Computed values

| Compound | Functional | Result | lab value |
|---|---|---|---|
| tetragonal HfO$_{2}$ | r²SCAN | volume 11.1 Å³/atom | HfO2 (P21/c): volume = 11.53 Å³/atom (diffraction) |
| rock-salt RbBr | HSE06 | calculated smallest direct gap 5.417 eV | band gap = 7.2 eV (rock salt, mostly low-temperature values) |